Simulation summary

formula	symmetry	system	method	remark	result	experimental value
SiO2	Pna21	-	PBEsol+D3	-	calculated lowest direct bandgap 6.089 eV	SiO2 (P42/mnm): optical gap = 8.75 eV (single crystal, 290 K, optical absorption threshold)
Ga₃AlN₂P₂	No. 35	-	optB88-vdW	-	atomic volume 16.1 Å³ per atom	-
Fe₂Al₃Ga	No. 5	-1% isotropic strain within the (001) plane	DFT (LDA)	doubtful: the gap is so narrow that the bands may be crossed or inverted	calculated bandgap energy 0.09 eV	-
HfIrCu	No. 63	+1.6% isotropic strain within the (010) plane	DFT (r2SCAN)	without LO-TO splitting	highest-frequency Γ mode without LO–TO splitting 215 cm⁻¹	-
In2AlP3	P-3m1	-2% biaxial strain in the (0001) plane	r2SCAN+rVV10	-	electronic DOS in a window of about ±0.2 eV centered on the Fermi energy 0.434 states/eV per atom; E(ε) − E(0) 7.439 meV atom⁻¹; half-trace of the in-plane stress tensor (compression negative) -3.304 GPa	-
In₂AlGaTe₄	No. 1	-	DFT-PBEsol	-	bulk modulus B 23 GPa	-
t-Se	-	+3% isotropic strain within the (0001) plane	DFT (LDA)	doubtful: it relaxed to a cell whose proportions differ from the given one's by over 8%	atomic volume 23.8 Å³ per atom	unstrained Se (P3121): volume = 27.26 Å³/atom (diffraction)
C₂GeSi₅	No. 25	-	hybrid DFT (HSE06)	-	calculated bandgap energy 0.00 eV	-
La₃ZnN	No. 123	-	DFT (r2SCAN)	-	electronic DOS in a window of about ±0.2 eV centered on the Fermi energy 0.879 states/eV per atom; orientationally averaged unscreened plasma frequency 4.116 eV; free-carrier plasma energy in the ab plane 4.489 eV; intraband plasma energy for polarisation parallel to the c axis 3.244 eV; mean ρ0 × λ over crystal directions 13.05 10⁻¹⁶ Ω m²; basal-plane resistivity scaling figure of merit (ρ0λ) 10.97 10⁻¹⁶ Ω m²	-
Ag₂SnPbBr₆	No. 8	+1% isotropic strain within the (001) plane	DFT (r2SCAN)	-	lowest q = 0 optical phonon frequency ν_opt (minus sign if imaginary) 14.91 cm⁻¹; orientationally averaged electronic relative permittivity εr,∞ 3.965; isotropically averaged refractive index n(λ → ∞) 1.991	-
Hf₂TiCN₂	No. 44	-	PBEsol+DMFT	-	largest paramagnetic-state d-shell local moment at long times 0.091 μ_B; largest unscreened (instantaneous) d-shell local moment 1.451 μ_B; mass enhancement m*/m 1.092	-
BaRh2Sb2	I4/mmm	-	SevenNet-l3i5 (machine-learned potential)	doubtful: it relaxed to a cell whose proportions differ from the given one's by over 8%	lowest q = 0 optical phonon frequency ν_opt (minus sign if imaginary) 33.20 cm⁻¹	-